{"compound": "HfSeTe", "space_group": "P-3m1", "method": "r2SCAN+D3(BJ)", "lattice parameter a [Å]": 3.858, "lattice parameter c [Å]": 13.00, "theoretical density [g/cm^3]": 7.631, "mean NN distance [Å]": 2.734, "mean interlayer d-spacing [Å]": 6.500}
{"compound": "hafnium(IV) nitride", "space_group": "R-3m", "system": "(11-20) facet, film 8.5 angstroms in thickness", "method": "HSE03", "calculated min. direct gap [eV]": 1.497, "expt.": "bulk Hf3N4 (I-43d): band gap 1.8 eV (at an unstated temperature, by x-ray absorption and emission)"}
{"compound": "Ti3Pd4", "space_group": "R-3", "system": "neutral Ti(Pd) center (14-fold site), 28-atom supercell, Pd-rich conditions", "method": "PBEsol", "formation enthalpy [eV]": 2.2}
{"compound": "Ba3Au4", "space_group": "Immm", "method": "MACE-MPA-0 (machine-learned potential)", "incompressibility [GPa]": 35}
{"compound": "Ta4MoC4", "space_group": "I4/m", "system": "(100) facet, film 13.8 angstroms in thickness", "method": "HSE06", "DOS within ~0.2 eV of E_F [states/eV per atom]": 0.295}
{"compound": "FeCo3Ge", "space_group": "Cmcm", "system": "(001) surface, 5.9 Å film", "method": "PBEsol", "WF [eV]": 4.9}
{"compound": "CuZnAs", "space_group": "P63mc", "system": "(11-20) facet, film 4.1 angstroms in thickness", "method": "HSE06", "calculated band gap [eV]": 0.6}
{"compound": "TlHgCl3", "space_group": "Pnma", "system": "(001) facet, film 13.9 angstroms in thickness", "method": "SevenNet-l3i5 (machine-learned potential)", "surface energy σ [J/m²]": 0.0}